Relaxed structures from a DFT study of interstitial P in MoO3 (Pnma)

They can include metastable forms and reference structures, such as a clean host or a free molecule. Learned potentials proposed many of the starting structures, and made any amorphous part.

A periodic cell (Mo32O96P, charge -3), relaxed in r2SCAN+rVV10 with forces of up to 0.34 eV/Å left:
129
Lattice="0 7.3568 -7.8071 0 -7.3568 -7.8071 -13.7642 0 0" pbc="T T T"
O -5.93 -0.936 -13.669
O -1.249 -0.921 -13.709
O -3.739 0.858 -13.666
O -10.023 -0.908 -13.6
O -12.527 0.925 -13.621
O -7.77 0.951 -13.627
Mo -8.365 -0.929 -13.492
Mo -5.383 0.827 -13.48
Mo -1.461 -0.921 -11.89
Mo -1.463 2.759 -11.895
O -5.658 -2.812 -11.797
O -3.126 -0.926 -11.786
O -0.871 0.919 -11.752
O -3.129 2.758 -11.805
O -0.867 -2.759 -11.748
O -12.814 -0.92 -11.735
O -8.129 -0.915 -11.696
O -5.654 0.967 -11.695
O -12.831 2.758 -11.729
O -8.195 2.759 -11.661
O -10.661 -2.781 -11.633
O -10.663 0.944 -11.639
Mo -12.324 -2.76 -11.447
Mo -12.326 0.921 -11.447
Mo -8.375 -4.597 -9.99
Mo -5.395 -2.668 -10.016
O -3.748 -2.706 -9.857
O -1.247 -4.596 -9.8
O -7.775 -2.783 -9.801
O -5.933 -0.908 -9.799
O -1.247 -0.919 -9.806
O -3.737 0.956 -9.805
O -1.247 2.761 -9.812
O -3.736 4.563 -9.803
O -10 -4.597 -9.664
O -12.527 -2.756 -9.719
O -10.018 -0.932 -9.699
O -12.527 0.915 -9.72
O -7.841 0.907 -9.732
Mo -5.389 0.958 -9.727
O -10.063 2.759 -9.688
Mo -8.407 2.759 -9.659
O -6.011 2.759 -9.723
O -12.527 4.603 -9.719
O -7.84 4.61 -9.729
Mo -5.389 4.56 -9.727
O -6.002 -4.599 -9.578
Mo -8.36 -0.918 -9.586
Mo -1.468 -4.598 -7.986
Mo -1.467 -0.92 -7.988
Mo -1.458 2.759 -7.994
Mo -1.467 6.438 -7.987
O -3.137 -4.597 -7.886
O -3.132 -0.923 -7.888
O -3.121 2.76 -7.886
O -3.132 6.44 -7.887
O -0.876 -6.436 -7.846
O -5.648 -6.087 -7.838
O -12.826 -4.598 -7.832
O -7.764 -4.599 -7.818
P -6.195 -4.598 -7.832
O -5.647 -3.111 -7.837
O -0.876 -2.76 -7.845
O -8.119 -0.976 -7.789
O -12.831 -0.922 -7.824
O -5.66 0.897 -7.846
O -0.87 0.92 -7.848
O -12.82 2.759 -7.83
O -8.174 2.757 -7.806
O -5.661 4.622 -7.846
O -0.87 4.598 -7.846
O -12.831 6.438 -7.824
O -8.12 6.494 -7.788
O -10.667 -6.436 -7.735
O -10.666 -2.76 -7.735
O -10.668 0.904 -7.737
O -10.668 4.613 -7.738
Mo -12.327 -6.437 -7.543
Mo -12.327 -2.76 -7.543
Mo -12.329 0.916 -7.542
Mo -12.328 4.601 -7.542
O -5.989 -4.598 -6.093
Mo -5.393 0.956 -5.978
Mo -8.409 2.759 -5.954
O -6.014 2.759 -5.952
Mo -5.393 4.561 -5.976
O -10.006 -4.598 -5.88
O -1.246 -4.598 -5.907
O -3.739 -2.696 -5.858
O -5.93 -0.903 -5.863
O -1.249 -0.915 -5.902
O -7.844 0.905 -5.873
O -3.739 0.957 -5.915
O -10.063 2.759 -5.862
O -1.247 2.759 -5.9
O -7.845 4.612 -5.875
O -3.74 4.559 -5.915
O -12.527 -2.764 -5.814
O -7.771 -2.79 -5.824
O -10.023 -0.93 -5.793
O -12.524 0.922 -5.813
O -12.524 4.596 -5.813
Mo -5.382 -2.667 -5.67
Mo -8.365 -0.91 -5.685
Mo -8.368 -4.597 -5.626
Mo -1.461 -0.918 -4.083
Mo -1.457 2.759 -4.086
O -3.126 -0.913 -3.979
O -5.659 0.973 -3.991
O -8.201 2.759 -3.952
O -3.122 2.759 -3.967
O -5.654 -2.805 -3.887
O -0.871 -2.758 -3.946
O -12.814 -0.919 -3.928
O -8.128 -0.927 -3.889
O -0.866 0.92 -3.939
O -12.829 2.758 -3.92
O -10.664 -2.782 -3.832
O -10.66 0.943 -3.826
Mo -12.326 -2.761 -3.64
Mo -12.323 0.92 -3.64
Mo -5.396 0.828 -2.211
O -3.748 0.867 -2.051
O -5.934 -0.931 -1.991
O -1.246 -0.92 -1.999
O -7.776 0.944 -1.997
O -10.017 -0.909 -1.893
O -12.526 0.917 -1.912
Mo -8.36 -0.922 -1.779

A periodic cell (Mo32O96P, charge -1), relaxed in r2SCAN+rVV10 with forces of up to 0.31 eV/Å left:
129
Lattice="0 7.3568 -7.8071 0 -7.3568 -7.8071 -13.7642 0 0" pbc="T T T"
O -5.914 -0.93 -13.687
O -1.242 -0.921 -13.717
O -3.736 0.857 -13.679
O -10.026 -0.914 -13.583
O -12.543 0.924 -13.604
O -7.762 0.95 -13.624
Mo -8.367 -0.93 -13.485
Mo -5.382 0.827 -13.483
Mo -1.455 -0.921 -11.967
Mo -1.46 2.759 -11.97
O -5.652 -2.812 -11.798
O -3.115 -0.927 -11.802
O -3.122 2.757 -11.826
O -0.899 -2.759 -11.716
O -12.844 -0.92 -11.724
O -8.121 -0.913 -11.692
O -0.906 0.918 -11.718
O -5.634 0.963 -11.707
O -12.859 2.758 -11.718
O -8.187 2.761 -11.651
O -10.666 -2.78 -11.609
O -10.669 0.944 -11.614
Mo -12.324 -2.76 -11.43
Mo -12.326 0.921 -11.43
Mo -8.376 -4.597 -9.982
Mo -5.402 -2.668 -10.031
O -3.751 -2.715 -9.869
O -1.238 -4.596 -9.808
O -7.767 -2.778 -9.8
O -5.914 -0.916 -9.792
O -1.237 -0.922 -9.813
O -3.723 0.953 -9.811
O -1.243 2.761 -9.82
O -3.724 4.565 -9.81
O -12.542 -2.757 -9.702
O -10.018 -0.924 -9.69
O -12.544 0.915 -9.703
O -7.815 0.91 -9.73
Mo -5.377 0.958 -9.732
O -10.06 2.759 -9.669
O -5.974 2.759 -9.74
O -12.544 4.602 -9.703
O -7.815 4.607 -9.726
Mo -5.377 4.56 -9.728
O -10 -4.596 -9.648
O -6.001 -4.599 -9.584
Mo -8.36 -0.913 -9.578
Mo -8.405 2.759 -9.643
Mo -1.46 -4.597 -8.062
Mo -1.462 -0.92 -8.064
Mo -1.452 2.759 -8.069
Mo -1.462 6.438 -8.064
O -3.123 -4.596 -7.902
O -3.122 -0.923 -7.908
O -5.638 0.905 -7.857
O -3.11 2.76 -7.901
O -5.637 4.615 -7.855
O -3.122 6.437 -7.907
O -0.909 -6.436 -7.813
O -5.635 -6.078 -7.838
O -12.853 -4.599 -7.821
O -7.761 -4.599 -7.82
P -6.197 -4.598 -7.833
O -5.635 -3.12 -7.838
O -0.908 -2.759 -7.81
O -8.12 -0.972 -7.783
O -12.858 -0.923 -7.814
O -0.904 0.92 -7.816
O -12.85 2.758 -7.819
O -8.159 2.756 -7.796
O -0.903 4.598 -7.814
O -12.858 6.438 -7.814
O -8.12 6.491 -7.783
O -10.671 -6.438 -7.71
O -10.671 -2.757 -7.71
O -10.674 0.904 -7.715
O -10.674 4.614 -7.715
Mo -12.327 -6.438 -7.526
Mo -12.327 -2.76 -7.525
Mo -12.329 0.915 -7.526
Mo -12.329 4.6 -7.525
O -5.987 -4.597 -6.087
Mo -5.391 0.959 -6.002
O -5.99 2.758 -5.95
Mo -5.39 4.559 -5.998
O -10.001 -4.597 -5.864
O -1.235 -4.6 -5.912
O -3.737 -2.693 -5.871
O -5.916 -0.909 -5.882
O -1.242 -0.914 -5.91
O -7.823 0.905 -5.868
O -3.736 0.959 -5.925
O -10.064 2.759 -5.859
Mo -8.41 2.759 -5.94
O -1.239 2.756 -5.908
O -7.824 4.613 -5.87
O -3.736 4.558 -5.923
O -12.543 -2.764 -5.797
O -7.761 -2.788 -5.821
O -10.026 -0.924 -5.776
O -12.54 0.921 -5.797
O -12.54 4.596 -5.796
Mo -5.383 -2.665 -5.673
Mo -8.367 -0.909 -5.678
Mo -8.361 -4.597 -5.615
Mo -1.455 -0.917 -4.16
Mo -1.45 2.759 -4.161
O -3.115 -0.908 -3.995
O -5.652 0.973 -3.992
O -3.109 2.757 -3.986
O -5.635 -2.799 -3.898
O -0.907 -2.757 -3.913
O -12.844 -0.92 -3.917
O -8.121 -0.93 -3.885
O -0.897 0.92 -3.906
O -12.854 2.758 -3.911
O -8.205 2.76 -3.946
O -10.669 -2.782 -3.807
O -10.666 0.942 -3.802
Mo -12.326 -2.762 -3.623
Mo -12.323 0.919 -3.623
Mo -5.402 0.828 -2.226
O -3.751 0.875 -2.062
O -5.915 -0.923 -1.984
O -1.237 -0.921 -2.006
O -7.768 0.939 -1.998
O -10.018 -0.918 -1.883
O -12.542 0.918 -1.895
Mo -8.36 -0.926 -1.771

A periodic cell (Mo32O96P, charge +1), relaxed in r2SCAN+rVV10 with forces of up to 0.31 eV/Å left:
129
Lattice="0 7.3568 -7.8071 0 -7.3568 -7.8071 -13.7642 0 0" pbc="T T T"
O -5.893 -0.913 -13.723
O -1.244 -0.918 -13.72
O -3.745 0.866 -13.683
O -10.027 -0.931 -13.566
O -12.555 0.924 -13.6
O -7.756 0.949 -13.624
Mo -8.372 -0.933 -13.482
Mo -5.389 0.826 -13.479
Mo -1.452 -0.92 -11.996
Mo -1.454 2.76 -11.998
O -5.644 -2.806 -11.792
O -3.114 -0.927 -11.809
O -3.118 2.758 -11.825
O -0.926 -2.757 -11.698
O -12.865 -0.92 -11.724
O -8.1 -0.913 -11.692
O -0.932 0.919 -11.696
O -5.624 0.965 -11.728
O -12.879 2.758 -11.718
O -10.671 -2.782 -11.597
O -10.674 0.945 -11.602
O -8.181 2.76 -11.645
Mo -12.327 -2.76 -11.423
Mo -12.33 0.92 -11.423
Mo -8.389 -4.597 -9.979
Mo -5.412 -2.672 -10.047
O -3.764 -2.726 -9.871
O -1.238 -4.595 -9.816
O -7.759 -2.776 -9.801
O -5.895 -0.933 -9.766
O -1.24 -0.923 -9.817
O -3.724 0.941 -9.814
O -5.918 2.76 -9.763
O -1.242 2.762 -9.822
O -3.725 4.578 -9.813
O -12.553 -2.756 -9.698
O -10.017 -0.912 -9.688
O -12.557 0.916 -9.698
O -7.772 0.913 -9.729
Mo -5.373 0.957 -9.72
O -12.557 4.602 -9.699
O -7.773 4.604 -9.725
Mo -5.373 4.561 -9.713
O -10.009 -4.597 -9.647
O -5.995 -4.599 -9.586
Mo -8.364 -0.912 -9.576
O -10.054 2.759 -9.65
Mo -8.404 2.758 -9.637
Mo -1.454 -4.596 -8.093
Mo -1.458 -0.921 -8.093
Mo -1.448 2.76 -8.096
Mo -1.458 6.441 -8.093
O -3.116 -4.596 -7.91
O -3.12 -0.926 -7.914
O -5.602 0.923 -7.863
O -3.108 2.761 -7.908
O -5.602 4.596 -7.86
O -3.12 6.442 -7.913
O -0.933 -6.435 -7.794
O -5.632 -6.071 -7.836
O -12.868 -4.598 -7.82
O -7.764 -4.599 -7.823
P -6.204 -4.598 -7.833
O -5.632 -3.127 -7.838
O -0.932 -2.759 -7.79
O -8.117 -0.965 -7.782
O -12.878 -0.923 -7.814
O -0.931 0.92 -7.797
O -12.871 2.758 -7.819
O -8.129 2.756 -7.792
O -0.931 4.6 -7.792
O -12.878 6.438 -7.814
O -8.117 6.483 -7.781
O -10.673 -6.443 -7.696
O -10.673 -2.752 -7.696
O -10.68 0.904 -7.703
O -10.68 4.614 -7.703
Mo -12.328 -6.439 -7.519
Mo -12.328 -2.759 -7.518
Mo -12.334 0.915 -7.519
Mo -12.335 4.6 -7.519
O -5.985 -4.597 -6.086
Mo -5.384 0.958 -6.027
Mo -5.383 4.558 -6.023
O -1.238 -4.6 -5.915
O -3.746 -2.704 -5.876
O -5.895 -0.927 -5.919
O -1.244 -0.915 -5.913
O -7.78 0.907 -5.867
O -3.734 0.951 -5.932
O -10.06 2.759 -5.863
Mo -8.411 2.759 -5.931
O -5.935 2.757 -5.938
O -1.24 2.757 -5.913
O -7.781 4.61 -5.87
O -3.733 4.566 -5.93
O -10.011 -4.598 -5.848
O -12.554 -2.763 -5.792
O -7.755 -2.789 -5.82
O -10.026 -0.907 -5.759
O -12.553 0.922 -5.792
O -12.553 4.596 -5.792
Mo -5.39 -2.665 -5.67
Mo -8.372 -0.907 -5.675
Mo -8.374 -4.598 -5.607
Mo -1.452 -0.915 -4.189
Mo -1.448 2.76 -4.19
O -3.114 -0.908 -4.002
O -5.643 0.965 -3.986
O -3.109 2.757 -3.998
O -5.623 -2.802 -3.92
O -0.933 -2.756 -3.893
O -12.864 -0.92 -3.916
O -8.1 -0.931 -3.884
O -0.925 0.92 -3.886
O -12.875 2.758 -3.91
O -8.198 2.759 -3.946
O -10.674 -2.783 -3.794
O -10.67 0.943 -3.79
Mo -12.33 -2.761 -3.617
Mo -12.327 0.919 -3.616
Mo -5.412 0.832 -2.241
O -3.764 0.886 -2.064
O -5.897 -0.906 -1.958
O -1.24 -0.92 -2.01
O -7.761 0.937 -1.998
O -10.018 -0.931 -1.88
O -12.553 0.917 -1.89
Mo -8.365 -0.928 -1.768

A periodic cell (Mo32O96P, charge +3), relaxed in r2SCAN+rVV10 with forces of up to 0.35 eV/Å left:
129
Lattice="0 7.3568 -7.8071 0 -7.3568 -7.8071 -13.7642 0 0" pbc="T T T"
Mo -5.44 0.935 -13.961
O -3.778 0.944 -13.778
O -5.969 -0.905 -13.656
O -7.795 0.932 -13.674
P -13.083 -0.904 -13.623
O -9.993 -0.904 -13.55
O -0.891 -0.901 -13.625
O -12.518 0.573 -13.613
Mo -8.325 -0.905 -13.373
Mo -1.488 2.773 -11.977
O -12.886 -0.908 -11.868
O -5.652 -2.745 -11.777
O -3.142 -0.903 -11.83
O -5.652 0.936 -11.778
O -3.131 2.77 -11.818
O -0.936 -2.733 -11.687
O -8.109 -0.906 -11.653
O -0.935 0.925 -11.678
O -12.798 2.764 -11.7
O -8.109 2.773 -11.651
O -10.634 -2.802 -11.576
O -10.621 0.992 -11.575
Mo -1.529 -0.904 -11.511
Mo -12.274 -2.837 -11.41
Mo -12.262 1.027 -11.421
Mo -5.441 -2.742 -10.055
Mo -5.442 0.934 -10.056
Mo -5.442 4.616 -10.057
O -3.775 -2.708 -9.874
O -3.777 0.901 -9.875
O -3.777 4.642 -9.883
O -5.963 -4.583 -9.752
O -1.211 -4.572 -9.791
O -7.788 -2.746 -9.771
O -5.983 -0.904 -9.758
O -7.791 0.934 -9.774
O -5.965 2.774 -9.753
O -1.207 2.772 -9.791
O -7.797 4.612 -9.768
O -9.986 -4.574 -9.653
O -12.532 -2.704 -9.668
O -9.984 -0.909 -9.666
O -1.311 -0.907 -9.739
O -12.528 0.885 -9.675
O -9.987 2.768 -9.653
O -12.516 4.657 -9.724
Mo -8.321 -4.582 -9.47
Mo -8.319 -0.906 -9.471
Mo -8.321 2.771 -9.471
Mo -1.505 -4.59 -8.069
Mo -1.502 2.783 -8.069
Mo -12.258 -6.319 -7.978
O -3.148 2.792 -7.951
Mo -12.253 4.513 -7.971
Mo -1.514 6.451 -8.044
O -5.653 -6.425 -7.877
O -3.151 -4.598 -7.948
O -5.655 -2.741 -7.876
O -5.656 0.932 -7.875
O -5.652 4.615 -7.878
O -0.933 -6.434 -7.797
O -10.622 -6.344 -7.779
O -0.954 -2.722 -7.791
O -3.154 -0.902 -7.795
O -0.952 0.914 -7.799
O -10.617 4.544 -7.778
O -0.927 4.626 -7.79
O -3.146 6.447 -7.814
O -12.81 -4.58 -7.738
O -8.114 -4.583 -7.748
O -10.592 -2.722 -7.707
O -12.816 -0.907 -7.725
O -8.116 -0.905 -7.749
Mo -1.512 -0.904 -7.749
O -10.585 0.908 -7.719
O -12.798 2.77 -7.747
O -8.113 2.772 -7.748
O -8.109 6.454 -7.745
Mo -12.233 -2.706 -7.615
Mo -12.226 0.896 -7.64
O -12.887 6.455 -7.559
Mo -5.448 -2.747 -6.152
Mo -5.448 0.939 -6.152
Mo -5.441 4.612 -6.154
O -3.783 -2.751 -5.97
O -3.784 0.944 -5.968
O -3.778 4.6 -5.971
O -5.981 -4.584 -5.854
O -1.23 -4.578 -5.9
O -7.798 -2.745 -5.868
O -5.977 -0.905 -5.85
O -1.217 -0.9 -5.861
O -7.797 0.935 -5.866
O -5.982 2.775 -5.854
O -1.231 2.761 -5.902
O -7.796 4.615 -5.871
O -12.488 -2.736 -5.784
O -12.484 0.926 -5.796
O -12.526 4.976 -5.814
O -9.993 -4.589 -5.742
O -9.984 -0.903 -5.747
O -9.992 2.781 -5.746
Mo -8.327 -4.586 -5.565
Mo -8.319 -0.905 -5.562
Mo -8.327 2.776 -5.567
Mo -1.49 2.775 -4.171
O -5.66 -2.746 -3.971
O -3.141 -0.905 -4
Mo -1.496 -0.905 -4.043
O -5.66 0.936 -3.972
O -3.133 2.775 -4.01
Mo -12.226 -2.706 -3.916
O -0.935 -2.73 -3.878
O -12.812 -0.901 -3.882
Mo -12.231 0.901 -3.939
O -0.936 0.923 -3.873
O -12.813 2.785 -3.901
O -10.585 -2.716 -3.829
O -8.115 -0.906 -3.839
O -10.591 0.915 -3.836
O -8.112 2.776 -3.845
Mo -5.442 0.932 -2.25
O -3.777 0.904 -2.075
O -5.983 -0.904 -1.95
O -1.287 -0.908 -1.982
O -7.795 0.936 -1.964
O -12.516 0.896 -1.918
O -9.992 -0.901 -1.827
Mo -8.324 -0.904 -1.659

A periodic cell (Mo32O96P, charge +5), relaxed in r2SCAN+rVV10 with forces of up to 0.22 eV/Å left:
129
Lattice="0 7.3568 -7.8071 0 -7.3568 -7.8071 -13.7642 0 0" pbc="T T T"
Mo -5.392 0.868 -13.947
O -1.236 -0.913 -13.759
O -3.742 0.915 -13.791
O -5.944 -0.941 -13.626
O -9.972 -0.816 -13.566
O -12.566 0.927 -13.64
O -7.737 0.926 -13.633
Mo -8.328 -0.912 -13.335
Mo -1.453 -0.927 -12.022
Mo -1.458 2.759 -12.007
O -3.106 -0.926 -11.845
O -5.644 0.953 -11.781
O -3.109 2.757 -11.833
O -5.633 -2.781 -11.746
O -0.912 -2.758 -11.707
O -12.852 -0.912 -11.699
O -0.9 0.915 -11.711
O -12.874 2.759 -11.692
O -10.666 -2.771 -11.574
O -8.135 -0.929 -11.612
O -10.709 0.958 -11.611
O -8.204 2.76 -11.635
Mo -12.325 -2.76 -11.407
Mo -12.357 0.922 -11.348
Mo -5.391 0.943 -10.052
Mo -5.391 4.576 -10.052
Mo -8.106 -4.598 -9.957
Mo -5.377 -2.714 -10.027
O -3.728 -2.771 -9.874
O -3.741 0.957 -9.905
O -3.741 4.561 -9.903
O -1.271 -4.595 -9.799
O -5.936 -0.9 -9.752
O -1.249 -0.922 -9.804
O -7.843 0.942 -9.768
O -6 2.759 -9.753
O -1.21 2.761 -9.82
O -7.842 4.576 -9.767
O -6.056 -4.598 -9.72
O -12.545 -2.776 -9.674
O -7.767 -2.76 -9.733
O -12.513 0.907 -9.623
O -10.01 2.76 -9.647
O -12.514 4.612 -9.625
O -9.865 -4.598 -9.48
O -9.978 -0.975 -9.536
Mo -8.36 2.759 -9.546
Mo -8.322 -0.909 -9.422
Mo -1.501 -4.596 -8.089
Mo -1.536 -0.858 -8.095
Mo -1.471 2.76 -8.103
Mo -1.536 6.376 -8.095
O -3.189 -0.875 -7.968
O -3.125 2.758 -7.968
O -3.189 6.393 -7.968
O -5.631 -6.453 -7.865
O -3.154 -4.597 -7.919
O -5.633 -2.744 -7.866
O -5.654 0.938 -7.86
O -5.655 4.581 -7.861
O -0.862 -6.466 -7.791
O -13.016 -4.598 -7.806
P -9.934 -4.598 -7.754
O -8.367 -4.598 -7.762
O -0.86 -2.728 -7.788
O -12.704 -0.959 -7.81
O -0.906 0.913 -7.801
O -12.82 2.76 -7.785
O -0.906 4.605 -7.797
O -12.712 6.477 -7.811
O -10.739 -5.943 -7.738
O -10.74 -3.252 -7.738
O -8.049 -0.9 -7.707
O -8.116 2.759 -7.747
O -8.05 6.421 -7.708
O -10.615 0.974 -7.622
O -10.617 4.548 -7.622
Mo -12.569 -6.449 -7.529
Mo -12.569 -2.745 -7.529
Mo -12.274 0.958 -7.487
Mo -12.276 4.562 -7.488
Mo -5.392 -2.708 -6.142
Mo -5.389 0.943 -6.138
Mo -5.388 4.575 -6.139
O -9.84 -4.597 -6.01
O -3.742 -2.755 -5.986
O -1.235 -0.921 -5.952
O -3.738 0.956 -5.996
O -3.737 4.561 -5.999
O -6.054 -4.599 -5.892
O -1.249 -4.6 -5.935
Mo -8.366 2.759 -5.894
O -1.228 2.757 -5.947
O -12.566 -2.768 -5.833
O -7.736 -2.765 -5.827
O -9.971 -1.024 -5.759
O -5.943 -0.899 -5.819
O -12.545 0.899 -5.78
O -7.851 0.945 -5.808
O -10.01 2.759 -5.755
O -5.995 2.76 -5.829
O -12.545 4.622 -5.78
O -7.852 4.572 -5.81
Mo -8.087 -4.597 -5.533
Mo -8.328 -0.927 -5.528
Mo -1.454 -0.909 -4.215
Mo -1.454 2.759 -4.223
O -5.642 -2.793 -3.974
O -3.106 -0.912 -4.039
O -3.106 2.758 -4.045
O -0.901 -2.752 -3.907
O -12.852 -0.926 -3.894
O -5.635 0.943 -3.938
O -0.912 0.921 -3.896
O -12.847 2.759 -3.916
O -8.183 2.759 -3.868
O -10.71 -2.795 -3.804
O -8.135 -0.911 -3.805
O -10.666 0.933 -3.766
Mo -12.325 0.92 -3.6
Mo -12.358 -2.76 -3.543
Mo -5.377 0.875 -2.219
O -3.727 0.931 -2.07
O -1.249 -0.921 -1.997
O -5.937 -0.938 -1.946
O -12.544 0.938 -1.867
O -7.767 0.922 -1.927
O -9.979 -0.864 -1.728
Mo -8.323 -0.929 -1.616

A periodic cell (Mo32O96P, charge -2, atomic moments summing to 0.9 μB), relaxed in r2SCAN+rVV10 with forces of up to 0.24 eV/Å left:
129
Lattice="0 7.3568 -7.8071 0 -7.3568 -7.8071 -13.7642 0 0" pbc="T T T"
Mo -5.376 0.874 -13.823
O -5.94 -0.942 -13.679
O -1.25 -0.932 -13.722
O -12.508 0.904 -13.709
O -3.714 0.906 -13.742
O -9.991 -0.859 -13.622
O -7.728 0.932 -13.602
Mo -8.333 -0.932 -13.446
Mo -1.455 -0.926 -11.957
Mo -1.463 2.758 -11.944
O -3.111 -0.917 -11.801
O -5.605 0.942 -11.763
O -3.119 2.758 -11.79
O -5.602 -2.786 -11.714
O -0.914 -2.755 -11.703
O -12.861 -0.896 -11.651
O -8.143 -0.914 -11.659
O -0.897 0.916 -11.743
O -10.68 0.963 -11.661
O -12.89 2.759 -11.711
O -10.633 -2.803 -11.588
O -8.225 2.761 -11.644
Mo -12.294 -2.763 -11.525
Mo -12.334 0.924 -11.442
Mo -8.079 -4.597 -10.003
Mo -5.37 -2.711 -9.909
Mo -5.399 0.943 -9.933
Mo -5.399 4.576 -9.934
O -1.299 -4.596 -9.768
O -7.751 -2.761 -9.773
O -3.709 -2.744 -9.814
O -5.934 -0.901 -9.792
O -1.269 -0.899 -9.788
O -3.739 0.961 -9.838
O -6.049 2.759 -9.813
O -1.24 2.761 -9.796
O -3.739 4.558 -9.838
O -6.064 -4.598 -9.741
O -12.522 -2.737 -9.676
O -7.83 0.912 -9.716
O -12.496 0.951 -9.674
O -10.037 2.76 -9.669
O -12.496 4.568 -9.674
O -7.829 4.607 -9.712
O -10.003 -0.952 -9.63
Mo -8.377 2.76 -9.605
O -9.843 -4.598 -9.505
Mo -8.338 -0.907 -9.539
Mo -1.522 -4.598 -8.011
Mo -1.509 -0.866 -8.039
Mo -1.476 2.759 -8.036
Mo -1.51 6.384 -8.039
O -3.18 -4.598 -7.871
O -3.165 -0.882 -7.902
O -3.131 2.76 -7.898
O -3.165 6.398 -7.902
O -0.883 -6.466 -7.813
O -5.605 -6.448 -7.836
O -10.693 -5.955 -7.782
O -13.038 -4.599 -7.809
P -9.911 -4.599 -7.784
O -8.343 -4.6 -7.777
O -10.692 -3.242 -7.781
O -5.605 -2.746 -7.837
O -0.883 -2.73 -7.811
O -8.095 -0.96 -7.759
O -12.853 -0.915 -7.809
O -0.913 0.929 -7.803
O -5.618 0.955 -7.839
O -8.151 2.757 -7.778
O -5.619 4.564 -7.841
O -0.913 4.59 -7.799
O -12.854 6.431 -7.809
O -8.094 6.482 -7.758
Mo -12.548 -6.448 -7.663
Mo -12.547 -2.749 -7.663
O -10.639 0.937 -7.675
O -12.846 2.759 -7.718
O -10.639 4.582 -7.674
Mo -12.296 0.936 -7.55
Mo -12.296 4.582 -7.55
O -9.85 -4.599 -6.047
Mo -5.375 -2.712 -6.016
Mo -5.401 0.943 -6.028
Mo -5.401 4.576 -6.03
O -6.066 -4.597 -5.908
O -1.277 -4.6 -5.917
O -12.508 -2.744 -5.902
O -3.714 -2.743 -5.936
O -5.94 -0.896 -5.872
O -1.249 -0.904 -5.915
O -3.74 0.957 -5.929
Mo -8.374 2.76 -5.94
O -6.043 2.76 -5.863
O -1.244 2.757 -5.883
O -3.74 4.561 -5.93
O -7.729 -2.77 -5.798
O -9.991 -0.979 -5.816
O -12.516 0.901 -5.751
O -7.835 0.906 -5.837
O -10.028 2.76 -5.803
O -12.517 4.616 -5.75
O -7.835 4.614 -5.84
Mo -8.079 -4.597 -5.565
Mo -8.333 -0.905 -5.639
Mo -1.454 -0.913 -4.15
Mo -1.464 2.758 -4.125
O -5.605 -2.778 -3.957
O -3.111 -0.921 -3.994
O -3.121 2.758 -3.978
O -10.681 -2.8 -3.854
O -0.897 -2.755 -3.939
O -8.144 -0.926 -3.851
O -5.603 0.95 -3.907
O -0.913 0.916 -3.893
O -8.186 2.761 -3.924
O -12.861 -0.943 -3.844
O -10.633 0.966 -3.78
O -12.857 2.759 -3.813
Mo -12.294 0.925 -3.717
Mo -12.335 -2.763 -3.635
Mo -5.37 0.873 -2.101
O -5.935 -0.938 -1.986
O -1.27 -0.944 -1.981
O -7.752 0.923 -1.97
O -3.709 0.905 -2.007
O -12.521 0.896 -1.868
O -10.003 -0.886 -1.821
Mo -8.338 -0.931 -1.731
